Simulation summary

We ran PBEsol on Y₂FeC [Immm, #71] (-1% biaxial strain parallel to (001)) and found that its DOS within ~0.2 eV of EF is 0.787 states/eV per atom, its mean Fermi speed is 3.059 10⁵ m/s, its spin polarization near the Fermi level is 7.36 %, its highest spin moment of any atom is 0.785 μ_B, its energy difference ΔE with respect to the unstrained lattice is 2.819 meV/atom and its mean in-plane stress (negative in compression) is -2.271 GPa.

We ran PET-OMAD-S (machine-learned potential) on Ta₃WTi₂C₆ [P3̄m1, #164] and found that its volume is 10.5 Å³ per atom.

We ran mBEEF on Pb₂MgSbAs [Cmc2₁, #36] and found that its calculated Eg (direct) is 0.388 eV.

When Sc₂Ga₄AlInO₁₂ [C2, #5] (uniaxial strain ε = +2% along [100]) is calculated with GLLB-SC, the calculated VBM–CBM gap is 5.24 eV.

We ran PBEsol on ilmenite-type ZnGeO₃ [R3̄, #148] (+3% [11̄00]/[0001] shear strain) and found that its energy difference ΔE with respect to the unstrained lattice is 0.821 meV/atom and its shear stress is 0.853 GPa.

When CuAlF₆ [P3, #143] is calculated with SevenNet-l3i5 (machine-learned potential), the enthalpy of formation is -2.45 eV per atom.

Experiment gives SO2 (phase not stated) a density of 1.928 g/cm³ (82 K). When SO2 [P1] is calculated with rev-vdW-DF2, the cell parameter a is 3.883 Å, the unit-cell parameter b is 4.928 Å, the c-axis length is 6.010 Å, the mass per unit volume is 1.993 g/cc and the mean nearest-neighbor separation is 1.452 Å.

We ran r2SCAN on LaAu2Zn2 [I4/mmm] and found that its volume is 20.9 Å³ per atom.

As measured, unstrained CrPt (CuAu (L1_0) type, P4/mmm) has an ordered moment of 2.24 μB (for Cr, 298 K, neutron diffraction). When CrPt [P4/mmm] (-3% uniaxial strain along [001]) is calculated with PBEsol, the DOS within ~0.4 eV of EF is 1.001 states/eV per atom, the highest spin moment of any atom is 1.803 μ_B, the energy difference ΔE with respect to the unstrained lattice is 14.23 meV/atom and the uniaxial stress (tension positive) is -10.36 GPa.

When Sc₆CuTeSe [P6̄2c, #190] is calculated with HSE06, the calculated VBM–CBM gap is 0.00 eV.

As measured, unstrained UAuSb2 (P4/nmm) has a saturation moment per atom of 0.2 μB (1.9 K, spontaneous magnetization). When UAuSb₂ [P4/nmm, #129] (+3% biaxial strain parallel to (001)) is calculated with r2SCAN, the magnetic moment per atom is 0.00 μ_B/atom.

When AlMnPd₆ [P4/mmm, #123] is calculated with PBEsol, the compression modulus is 188 GPa.

Experimentally, MnMgGe (P4/nmm) has a volume of 17.14 Å³/atom (diffraction). When MnMgGe [I4mm, #107] is calculated with r2SCAN, the volume is 16.9 Å³ per atom.

When VWCN [P3m1, #156] (uniaxial strain ε = -0.8% along [11̄00]) is calculated with r2SCAN, the DOS within ~0.2 eV of EF is 0.538 states/eV per atom, the energy difference ΔE with respect to the unstrained lattice is 0.827 meV/atom and the uniaxial stress (tension positive) is -3.397 GPa.

We ran EAM (force field) on MoAu₃ [R3̄m, #166] and found that its compression modulus is 151 GPa.

When Ba₂CaB₂O₆ [R3̄m, #166] is calculated with PBEsol, the calculated VBM–CBM gap is 4.31 eV.

We ran HSE06 on BiGa₂AlN₄ [Fmm2, #42] and found that its calculated VBM–CBM gap is 0.64 eV.

Measurements on unstrained Co (Fm-3m) find a volume of 11.13 Å³/atom (diffraction). We ran PBEsol on epsilon-Co [P4₁32, #213] (-2.4% biaxial strain parallel to (001)) and found that its volume is 10.4 Å³ per atom.

In the lab, ZrO2 (Pca21) shows a = 5.26, b = 5.068, c = 5.077 Å (diffraction, on the paper's own axes). In the lab, unstrained ZrO2 (phase not stated) shows a density of 6.1 g/cm³ (ceramic, approximate value). When ZrO2 [Pca21] (-1.5% biaxial strain in the (010) plane) is calculated with HSE06, the cell parameter a is 5.190 Å, the unit-cell parameter b is 5.114 Å, the c-axis length is 5.010 Å, the mass per unit volume is 6.156 g/cc, the mean nearest-neighbor separation is 2.066 Å and the distance from oxygen to the closest atom in its first coordination shell is 2.040 Å.

As measured, unstrained Cu2ZnGeSe4 (I-4) has a band gap of 1.38 eV (powder, diffuse reflectance). When Cu2ZnGeSe4 [Pmn21] (on the lattice of Cu2ZnSiSe4) is calculated with HSE06, the calculated Eg (direct) is 1.079 eV and the median optical transition energy is 5.315 eV.

Experimentally, unstrained MgGeO3 (Pbca) has an optical gap of 5.68 eV (polycrystal, 295 K, diffuse reflectance). We ran PBEsol on CaIrO3-type MgGeO₃ (+2% biaxial strain parallel to (100)) and found that its calculated Eg (direct) is 2.484 eV.

When Sc₅GaP₆ [P4/mmm, #123] is calculated with rev-vdW-DF2, the calculated VBM–CBM gap is 0.00 eV.

When Sc₃RhGaAl₂SnGe [Ima2, #46] is calculated with PBEsol+DMFT, the calculated VBM–CBM gap is 0.00 eV.

We ran EAM (force field) on MoFe2Pt3 [P4/mmm] and found that its second-order elastic constant C44 is 73.16 GPa, its Poisson's ratio νH in the Hill approximation is 0.387, its longitudinal sound velocity vl (polycrystalline) is 4.107 km s⁻¹, its polycrystalline shear wave velocity is 1.766 km s⁻¹ and its Debye temperature derived from elastic moduli is 247.8 K.

When Co₇Cu [Fm3̄m, #225] is calculated with SevenNet-0 (machine-learned potential), the longitudinal sound velocity vl (polycrystalline) is 4.835 km s⁻¹, the polycrystalline shear wave velocity is 2.217 km s⁻¹ and the Debye temperature derived from elastic moduli is 333.3 K.

When Ga₅Al₂P₃Sb₄ [R3m, #160] (+3% biaxial strain parallel to (0001)) is calculated with vdW-DF2, the energy difference ΔE with respect to the unstrained lattice is 14.70 meV/atom and the mean in-plane stress (negative in compression) is 2.654 GPa.

When LuFe₂CoC [P4/mmm, #123] (fixed ScFe₂CoC cell) is calculated with HSE06 (remark: doubtful: a control may not isolate what it is meant to, or may not be quite as described), the DOS within ~0.2 eV of EF is 0.300 states/eV per atom, the spin polarization near the Fermi level is -76.50 %, the second-order elastic constant C11 is 228.6 GPa, the second-order elastic constant C12 is 76.23 GPa, the second-order elastic constant C13 is 110.6 GPa and the second-order elastic constant C33 is 287.2 GPa.

When CdZn₃S₃Se [Cm, #8] (fixed MgZn₃S₃Se cell) is calculated with GW (G0W0 from HSE06), the calculated Eg (direct) is 3.224 eV.

We ran LDA on MnFeGe [Pmmn, #59] (+0.8% biaxial strain parallel to (001)) and found that its energy difference ΔE with respect to the unstrained lattice is 1.506 meV/atom and its mean in-plane stress (negative in compression) is 2.478 GPa.

We ran HSE06 on BaPd2Ga [R-3m] (-1.5% biaxial strain in the (0001) plane) and found that its calculated VBM–CBM gap is 0.00 eV.

We ran HSE06 on SrLaPt₂P₂ [P3̄m1, #164] and found that its calculated VBM–CBM gap is 0.00 eV.

When NiMnO₂F₂ [Cmmm, #65] is calculated with r2SCAN+rVV10 (remark: not the ground state), the DOS within ~0.2 eV of EF is 0.548 states/eV per atom, the spin polarization near the Fermi level is 98.89 % and the highest spin moment of any atom is 3.317 μ_B.